First-principles data

AM05 run on B4P2AsSb [Pmm2] (remark: doubtful: it includes the strain energy of another functional's geometry) finished: ΔHf = -0.04 eV per atom
DFT-LDA run on LiLaYC3O9F [P3m1] (remark: doubtful: the cell and its end members may not have kept one structure) finished: enthalpy of mixing ΔH_mix from the P-6m2 end members LiLa2C3O9F and LiY2C3O9F = 3.715 meV/atom
DFT-LDA run on ruthenium monoboride (RuB) [I41md] finished: DOS within ~0.2 eV of EF = 0.629 states/eV per atom, mean Fermi speed = 3.198 10⁵ m/s, structural energy difference relative to the P-6m2 form = 78.45 meV/atom
sX-LDA run on CdAgRhH6 [F-43m] finished: theoretical Eg^dir = 3.913 eV
SevenNet-l3i5 (machine-learned potential) run on Ti4GaC2Se [P-6m2] finished: ΔHf = -0.96 eV per atom
PET-OMAD-S (machine-learned potential) run on Sc5YN6 [P-3m1] finished: bulk modulus K = 195 GPa
DFT-LDA run on VSi [P213] (remark: doubtful: it includes the strain energy of another functional's geometry) finished: ΔHf = -0.50 eV per atom
HSE06 hybrid DFT run on Ba2MnH7 [Cm] (remark: doubtful) finished: reciprocal of the direction-averaged inverse hole effective mass = 7.418 mₑ
vdW-DF run on ScInBiO2 [I4mm], +1.2% (001) biaxial strain finished: DOS within ~0.2 eV of EF = 0.234 states/eV per atom
optB86b-vdW run on Ga5PAs3Sb [Imm2] (remark: doubtful: it includes the strain energy of another functional's geometry) finished: ΔHf = -0.26 eV per atom
HSE06 hybrid DFT run on Hf3Ti2In [Cmmm], at 1.5 GPa finished: DOS within ~0.2 eV of EF = 0.755 states/eV per atom
HSE06 hybrid DFT run on calcium hexafluoroplumbate (CaPbF6) [Fm-3m], at 6 GPa (remark: doubtful: the k-points may have missed a band edge, or a crossing of bands) finished: theoretical band-gap energy = 6.51 eV
DFT (PBEsol) run on Lu2C3N6 [R32], +1.5% (10-10) biaxial strain finished: lowest optical-branch frequency at the BZ center (negative for an imaginary mode) = 88.65 cm^-1, average high-frequency dielectric constant = 3.984, directionally averaged long-wavelength refractive index = 1.996
PET-OMat-S (machine-learned potential) run on ordered In0.5Al0.5S [I4/mcm] finished: elastic stiffness constant C44 = 19.82 GPa, VRH Poisson's ratio = 0.210, aggregate compressional wave velocity VP = 4.112 km s⁻¹, polycrystalline shear wave velocity = 2.493 km s⁻¹, ΘD (elastic) = 285.5 K
HSE06 hybrid DFT run on Ti2Cr2CN [Imma] finished: theoretical band-gap energy = 0.00 eV
SevenNet-l3i5 (machine-learned potential) run on MoPt2Au [P4/mmm] finished: ΔHf = -0.17 eV per atom
r2SCAN meta-GGA run on Au2AgZn [P4/mmm] finished: mean atomic volume = 16.5 Å^3/atom
DFT (PBEsol) run on lithium zinc arsenide (LiZnAs) [P63/mmc] finished: theoretical Eg^dir = 0.603 eV; vs expt.: LiZnAs (F-43m): band gap = 1.51 eV (300 K, optical absorption edge)
DFT (PBEsol) run on TaTiSi4 [Amm2] finished: total EPC strength λ = 0.522, mean free path le of conduction electrons at 300 K = 4.809 nm
MN12-L run on Li2LaAlO4 [I-42m] (remark: doubtful) finished: reciprocal of the direction-averaged inverse hole effective mass = 3.043 mₑ
PET-OMAD-S (machine-learned potential) run on Cu2CdGeS2Se2 [Fmm2], biaxially strained by -3.6% in the (001) plane, cell otherwise fixed (remark: without LO-TO splitting) finished: ω_max(Γ) = 376 cm^-1
r²SCAN+D3(BJ)-ATM run on ZnN6 [C2] finished: average high-frequency dielectric constant = 2.924, directionally averaged long-wavelength refractive index = 1.710
r2SCAN meta-GGA run on Ge4C [R3m], +3% (0001) biaxial strain (remark: without LO-TO splitting) finished: ω_max(Γ) = 630 cm^-1
DFT (PBEsol) run on Mg2BeHgZn2Te3S3 [P1] finished: mean atomic volume = 24.4 Å^3/atom